Within DFT (LDA), MnFeNi₆ (space group No. 123) (-1.6% biaxial strain in the (001) plane) is found to have a total magnetic moment per atom of 1.1 μB/atom.
Within DFT-PBEsol, SnSi₂C₃ (space group No. 119) is found to have a volume per atom of 12 Å³/atom.
Ga₄AlP₅ (space group No. 44) (-1.5% biaxial strain in the (010) plane, other dimensions held) was studied in HSE06@PBE, where its calculated smallest valence-to-conduction band gap at the same k-point equals 2.261 eV.
Within DFT-r2SCAN, α-nickel(II) sulfide is found to have a calculated Eg of 0.0 eV. In the lab, it shows a band gap of 0.15 eV (hexagonal NiAs-type, low-temperature phase, single crystal, optical reflectivity).
carbon dioxide (CO₂) (space group No. 154) was studied in DFT-PBE, where its volume per atom equals 7 Å³/atom. When CO2 (Pa-3) is measured, the volume is 14.82 Å³/atom (150 K, diffraction).
Within MACE-MPA-0 (machine-learned potential), W3MoO12 (space group P4) (+1.5% biaxial strain in the (001) plane) is found to have a volume per atom of 15 Å³/atom.
AgWO₃ (space group No. 221) was studied in DFT-PBEsol, where its volume per atom equals 12 Å³/atom.
Within DFT-PBE, beta-quartz germanium dioxide (remark: doubtful) is found to have a harmonic average of the effective mass of holes over crystal directions of 3.640 m0.
Pb2Sn2Se3S (space group I4/mmm) was studied in PET-OMat-S (machine-learned potential), where its volume per atom equals 28 Å³/atom.
Li₇Ge₂ (space group No. 65) was studied in DFT-PBE, where its compression modulus equals 31 GPa.
Nb5P6 (space group P63/mcm) was studied in DFT (LDA), where its density of states N(E) averaged over approximately EF ± 0.4 eV equals 0.481 states/eV per atom.
GaInAs₂ (space group No. 216) was studied in DFT-PBEsol, where its ρ equals 5.448 g/cm³, its mean nearest-neighbor separation equals 2.512 angstrom, its lattice constant a equals 11.77 angstrom and its mean In-site bond distance (CN = 4) equals 2.600 angstrom.
GeSi₄ (space group No. 166) (+0.75% uniaxial strain along [1-100]) was studied in DFT-PBE, where its strain energy equals 0.565 meV per atom and its σ (uniaxial, tension positive) equals 1.185 GPa.
Within revPBE, potassium tetrafluoroaluminate (KAlF₄) (space group No. 119) is found to have a formation energy from the elements of -3.1 eV per atom.
Within SevenNet-0 (machine-learned potential), paraelectric lithium niobate (+1.5% biaxial strain in the (0001) plane) is found to have a volume per atom of 11 Å³/atom. When unstrained LiNbO3 (R-3c) is measured, the volume is 10.29 Å³/atom (diffraction).
Within MS2, HfTaSnS₆ (space group No. 156) (at 3 GPa) is found to have a density of states N(E) averaged over approximately EF ± 0.2 eV of 0.242 states/eV per atom.
BaAl₂HfO₆ (space group No. 123) was studied in SevenNet-l3i5 (machine-learned potential), where its volume per atom equals 11 Å³/atom.
Within DFT-r2SCAN, rutile tungsten dioxide is found to have a density of states N(E) averaged over approximately EF ± 0.2 eV of 0.245 states/eV per atom.
Mg₂InAl₃O₈ (space group No. 8) (-0.8% biaxial strain in the (100) plane) was studied in PET-OMAD-S+D3(BJ) (machine-learned potential), where its strain energy equals 1.408 meV per atom and its average in-plane stress (tensile positive) equals -2.803 GPa.
Within DFT-PBEsol, MgZnSn2O6 (space group R3) is found to have a harmonic average of the effective mass of holes over crystal directions of 2.131 m0.
o-hafnium oxide (space group No. 29) (+4.5% shear strain between [100] and [010]) was studied in PET-MAD-S 1.6 (machine-learned potential), where its strain energy equals 9.314 meV per atom and its τ_shear equals 5.913 GPa.
TaNb3As2P2 (space group Cm) was studied in revPBE (remark: doubtful: it includes the strain energy of another functional's geometry), where its formation energy from the elements equals -0.8 eV per atom.
rhombohedral potassium niobate (space group No. 160) (at 2 GPa) was studied in MACE-MPA-0 (machine-learned potential), where its elastic modulus C44 equals 30.00 GPa, its Poisson's ratio (Voigt–Reuss–Hill average) equals 0.353, its vL (polycrystal) equals 5.955 km/s, its S-wave velocity of the polycrystalline material equals 2.841 km/s and its Debye temperature from elastic constants equals 400.0 K.
Within MACE-MPA-0+D3(BJ) (machine-learned potential), Pb₂GaTaN₄ (space group No. 99) (remark: without LO-TO splitting) is found to have a highest Γ-point phonon frequency of 669 cm^-1.